DFT results

Compound, Space group, System, observed, Method, Remark, Result
RhSnBaGe2, No. 42, -, -, PET-OMat-S (machine-learned potential), -, shear modulus (Hill average) 30.61 GPa; Young's modulus (Hill average) 80.06 GPa; Poisson's ratio (Hill average) 0.308; longitudinal speed of sound in a polycrystal 3.942 km/s; transverse speed of sound in a polycrystal 2.078 km/s; elastic Debye temperature 241.1 K
cubic perovskite potassium copper fluoride, -, "Fe(Cu) defect, 1 in every 7 substituted", -, HSE06, -, density of states within about 0.4 eV of the Fermi level 0.103 states/eV per atom; net spin moment of the cell 0.000 μB; largest spin moment on one atom 4.238 μB
CuFe2Hf3, No. 123, "Ni(Fe) defect, 1 in every 8 substituted", -, PBEsol, doubtful, net spin moment of the cell 0.292 μB; largest spin moment on one atom 0.258 μB
Ga4InP4As, No. 44, "Sn(Ga) defect (site 3 of 4), 1 in every 12 substituted", -, r2SCAN, -, lattice constant a 4.006 Å; lattice constant b 3.963 Å; lattice constant c 28.13 Å; mean distance from the doped site to its 4 nearest neighbours 2.602 Å; change in volume per atom 2.529 %
Mo2TiSi2C5, No. 160, "V(Mo)^0 defect (site 2 of 2), 40-atom supercell, referenced to the pure elements", -, r2SCAN, -, defect formation energy 2.88 eV
SrPtTeO6, P312, -, -, HSE06, -, lattice constant a 5.209 Å; lattice constant c 5.414 Å; density 6.607 g/cm³; mean distance to the nearest neighbour 2.007 Å; shortest distance between two atoms 1.934 Å
ZrYGe(001) surface, No. 139, 7.9 Å slab, -, r2SCAN, -, surface energy 0.89 J/m2
rhombohedral nickel carbide, -, "Ir(Ni) defect, 1 in every 24 substituted", -, PBEsol, -, density of states within about 0.4 eV of the Fermi level 0.628 states/eV per atom
TaBiBa2O6, No. 148, "Zr(Ta) defect, 1 in every 4 substituted", "TaBiBa2O6 (R-3): band gap 3.2 eV (film, 40 nm, optical absorption)", HSE06, -, calculated widest gap near the Fermi level 3.120 eV; calculated gap between filled and empty levels 0.000 eV
Mn2Fe3VGe2N2, No. 42, -, -, PBEsol, doubtful, energy of formation -0.41 eV/atom
Rh5Mg4Ge(110) surface, No. 123, 4.3 Å slab, -, HSE06, -, density of states within about 0.2 eV of the Fermi level 0.645 states/eV per atom
Al2GeSe(110) surface, No. 122, 6.1 Å slab, -, LDA, doubtful, work function 5.12 eV
YFBr2, -, atomically thin sheet, -, r²SCAN+rVV10, -, electron affinity 3.52 eV
Sc2SbTe, P4/mmm, "Se substituting for Te, 1 in 8", -, PBEsol, -, substitution energy -0.92 eV
InSbTe2(10-10) surface, No. 166, 7.7 Å slab, -, optB86b-vdW, -, ionization energy 4.60 eV
In2Rh3Hf, No. 65, -, -, PBEsol, -, reflectance at 589 nm 46.61 %; refractive index at 589 nm 3.592; extinction coefficient at 589 nm 2.414; refractive index at 193 nm 1.929; extinction coefficient at 193 nm 2.274